First-principles data

Compound; Space group; Case; measured; Method; Remark; Result
Ru2Y2O7; Fd-3m, cubic; uniaxial [001] strain of -0.5%; unstrained Ru2Y2O7 (cubic pyrochlore, Fd-3m): ordered moment 1.36 μB (for Ru, neutron powder diffraction); r²SCAN; -; "electronic DOS in a window of about ±0.4 eV centered on the Fermi energy 0.241 states/eV per atom; degree of spin polarisation around E_F -94.16 %; largest on-site spin moment 1.604 Bohr magnetons; total energy per atom referenced to zero strain 0.282 meV per atom; uniaxial tensile stress (negative in compression) -1.262 GPa"
MgCuHfO4; Imma; -; -; r²SCAN; -; "electronic DOS in a window of about ±0.4 eV centered on the Fermi energy 0.125 states/eV per atom; degree of spin polarisation around E_F -92.12 %; largest on-site spin moment 0.705 Bohr magnetons"
Al3B4Sb5As2; Imm2, orthorhombic; -; -; r²SCAN+rVV10; -; electronic DOS in a window of about ±0.4 eV centered on the Fermi energy 0.059 states/eV per atom
Ga6Hf10N; P-31m, trigonal; -; -; v2-sregTM; -; electronic DOS in a window of about ±0.4 eV centered on the Fermi energy 0.647 states/eV per atom
SnSi6C2Ge5; R3m, rhombohedral; at p = 1.5 GPa; -; PBEsol; -; electronic DOS in a window of about ±0.4 eV centered on the Fermi energy 0.093 states/eV per atom
PtCu3RuTa; Cm, monoclinic; Cm ordering, 33% unlike pairs; -; PBEsol; -; "electronic DOS in a window of about ±0.4 eV centered on the Fermi energy 0.653 states/eV per atom; ΔE vs. R3m order 16.59 meV per atom"
Ni3Pd6Sn2Bi; P3m1; -; -; WC; -; electronic DOS in a window of about ±0.4 eV centered on the Fermi energy 0.731 states/eV per atom
Y8C2BiPb3; Amm2, orthorhombic; +1.6% (001) biaxial strain; -; PBEsol; -; "electronic DOS in a window of about ±0.4 eV centered on the Fermi energy 0.441 states/eV per atom; total energy per atom referenced to zero strain 6.507 meV per atom; average in-plane normal stress (+ tensile, − compressive) 2.461 GPa"
PdF2-type CoF2; -; moments aligned ↑↑↓↓; CoF2 (P42/mnm): ordered moment 2.57 μB (for Co, at a low temperature); PBEsol; -; "electronic DOS in a window of about ±0.4 eV centered on the Fermi energy 1.294 states/eV per atom; largest on-site spin moment 2.596 Bohr magnetons; ΔE with respect to the parallel-spin start 37.31 meV per Co atom"
Mg2GdCu; I4/mmm; -; -; PBEsol; -; "electronic DOS in a window of about ±0.4 eV centered on the Fermi energy 0.913 states/eV per atom; Voigt–Reuss–Hill shear modulus 16.80 GPa; Hill Young's modulus E_H 45.46 GPa; frequency of the highest optical mode at Γ in the computed cell 255.3 1/cm; largest on-site spin moment 7.150 Bohr magnetons; Poisson's ratio (Hill) 0.353"
Zr3PdNi3Bi4; Pm; -; -; r²SCAN; -; electronic DOS in a window of about ±0.4 eV centered on the Fermi energy 0.473 states/eV per atom
Au2LiF4; Fd-3m, cubic; -; -; LDA; -; electronic DOS in a window of about ±0.4 eV centered on the Fermi energy 1.351 states/eV per atom
Pd2AgCu3; I4/mmm; -; -; r²SCAN+D3(BJ); -; electronic DOS in a window of about ±0.4 eV centered on the Fermi energy 0.261 states/eV per atom
Sn2Cu4AgNi5; Cm, monoclinic; -; -; PBEsol; -; electronic DOS in a window of about ±0.4 eV centered on the Fermi energy 0.538 states/eV per atom
MoZrSi; Pnma, orthorhombic; biaxially strained by +2% in the (100) plane, cell otherwise fixed; -; PBEsol; -; "electronic DOS in a window of about ±0.4 eV centered on the Fermi energy 0.498 states/eV per atom; total energy per atom referenced to zero strain 16.79 meV per atom; average in-plane normal stress (+ tensile, − compressive) 7.911 GPa"
HfZr2Pt2NiAl3; Cm; -; -; PBEsol; -; electronic DOS in a window of about ±0.4 eV centered on the Fermi energy 0.474 states/eV per atom
BiAgSr2; P4/mmm, tetragonal; P4/mmm ordering, 67% unlike pairs; -; PBEsol; -; "electronic DOS in a window of about ±0.4 eV centered on the Fermi energy 0.346 states/eV per atom; ΔE vs. Fm-3m order 58.39 meV per atom"
Sn3Pd8; C2/m, monoclinic; -; -; MVS; doubtful: the average over energy may be far from the value at the Fermi level itself, and can even change the other way; electronic DOS in a window of about ±0.4 eV centered on the Fermi energy 0.378 states/eV per atom
CoMnP2; P4/mmm, tetragonal; at p = 6 GPa; -; PBEsol+SOC; -; electronic DOS in a window of about ±0.4 eV centered on the Fermi energy 0.813 states/eV per atom
Ga2MgAg2Y2; P-1, triclinic; chemically ordered, C2/m; -; PBEsol; -; electronic DOS in a window of about ±0.4 eV centered on the Fermi energy 0.568 states/eV per atom
In3AsSb2; P-3m1; P3m1 order with 33% unlike pairs; -; PBEsol; doubtful: a label or description may not fit the structure that was computed; "electronic DOS in a window of about ±0.4 eV centered on the Fermi energy 0.531 states/eV per atom; energy measured from that of the P-3m1 ordering with an unlike-pair fraction of 33% 0.352 meV per atom"
Ti3V3MoMn; R-3; -; -; r²SCAN; -; electronic DOS in a window of about ±0.4 eV centered on the Fermi energy 1.072 states/eV per atom
Sn4Pt; P3121, trigonal; -; -; HSE06; -; electronic DOS in a window of about ±0.4 eV centered on the Fermi energy 0.334 states/eV per atom
NbSTe; Cm, monoclinic; -; -; rVV10; doubtful: the average over energy may be far from the value at the Fermi level itself, and can even change the other way; electronic DOS in a window of about ±0.4 eV centered on the Fermi energy 0.731 states/eV per atom
C18H8N4Te2; C2/m, monoclinic; -; -; rVV10; -; electronic DOS in a window of about ±0.4 eV centered on the Fermi energy 0.155 states/eV per atom
Sc4In2BN7; I4mm; -; -; r²SCAN; -; electronic DOS in a window of about ±0.4 eV centered on the Fermi energy 0.231 states/eV per atom
LaIrSi; P213; at 2 GPa; -; HSE06; -; electronic DOS in a window of about ±0.4 eV centered on the Fermi energy 0.263 states/eV per atom
VSnTeS2Se; Cm; on the lattice of NbSnTeS2Se; -; rVV10; -; "electronic DOS in a window of about ±0.4 eV centered on the Fermi energy 0.604 states/eV per atom; degree of spin polarisation around E_F 25.30 %; largest on-site spin moment 0.896 Bohr magnetons"
RuFeCa3Se8; R3m, rhombohedral; -; -; v2-sregTM; -; "electronic DOS in a window of about ±0.4 eV centered on the Fermi energy 0.472 states/eV per atom; degree of spin polarisation around E_F 5.78 %; largest on-site spin moment 2.954 Bohr magnetons"
PbTl5Au6Ba2; Pm, monoclinic; -; -; HISS; -; electronic DOS in a window of about ±0.4 eV centered on the Fermi energy 0.305 states/eV per atom
Cu2Pt6Ca3Ba; R3m, rhombohedral; -; -; r²SCAN+rVV10; -; electronic DOS in a window of about ±0.4 eV centered on the Fermi energy 0.438 states/eV per atom
Bi2Ba3O7; I4/mmm, tetragonal; biaxially strained by +3% in the (001) plane, cell otherwise fixed; -; WC; -; electronic DOS in a window of about ±0.4 eV centered on the Fermi energy 0.159 states/eV per atom